1. AuGaTe₂ [P1, #1]: rVV10 (remark: doubtful: the gap is so narrow that the bands may be crossed or inverted) calculated band gap Eg 0.07 eV
2. NdCuP₂ [I4̄m2, #119]: HSE06 hybrid DFT density of states N(E) averaged over approximately EF ± 0.2 eV 0.175 states/eV per atom, spin polarization ratio near the Fermi energy 12.87 %, maximum spin magnetic moment on a single atom 3.011 μB
3. SrBi₂O₆ [P3̄1m, #162], +4.5% (101̄0) biaxial strain: HSE06 hybrid DFT atomic volume 16.9 Å³ per atom [measured: unstrained SrBi2O6 (P-31m): volume = 15.77 Å³/atom (diffraction)]
4. Cs₂Na₃LiSbAs [Pm, #6]: PET-OMat-S (machine-learned potential) atomic volume 35.8 Å³ per atom
5. LaThN₂I [P2₁/m, #11], at 1 GPa: r2SCAN meta-GGA calculated band gap Eg 2.43 eV
6. LiHg2AlSe4 [I-4]: WC orientationally averaged effective hole mass (harmonic average) 0.319 m_0
7. Zr₄InB₂Se [P6̄m2, #187], in the unit cell of Zr₄InC₂Se: r2SCAN meta-GGA average nearest-neighbor distance 2.503 Å, average distance from the B site to its 6 nearest neighbors 2.362 Å
8. ScPdP [F4̄3m, #216]: r2SCAN meta-GGA calculated band gap Eg 0.68 eV
9. Sc4InAl [P-6m2]: r2SCAN meta-GGA atomic volume 22.2 Å³ per atom
10. YHf₂B₆ [P6/mmm, #191]: DFT (PBEsol) bulk resistivity at room temperature 6.9 μΩ·cm
11. MgAg2Sn [P4/mmm]: DFT (PBEsol) (remark: without LO-TO splitting) maximum zone-center phonon frequency (no LO-TO splitting) 228 cm^-1
12. PbSi₃Ge₄ [R3m, #160], -2.25% (0001) biaxial strain: r2SCAN meta-GGA (remark: without LO-TO splitting) maximum zone-center phonon frequency (no LO-TO splitting) 401 cm^-1
13. Sc3YO6 [R-3]: HSE06+BSE EB of the lowest-lying direct exciton 0.607 eV, excitation energy of the lowest-lying bright excitonic state 5.300 eV, 589 nm refractive index with excitonic contributions included 2.090
14. MgBe₂F₆ [P3̄1m, #162]: r2SCAN+rVV10 atomic volume 8.4 Å³ per atom
15. BaBi₂O₆ [P3̄1m, #162]: DFT (PBEsol) formation energy per atom -1.43 eV/atom
16. Bi₂O₂Se (bismuth oxyselenide) [I4/mmm, #139]: r2SCAN+D3(BJ) atomic volume 18.3 Å³ per atom [measured: volume = 18.49 Å³/atom (diffraction)]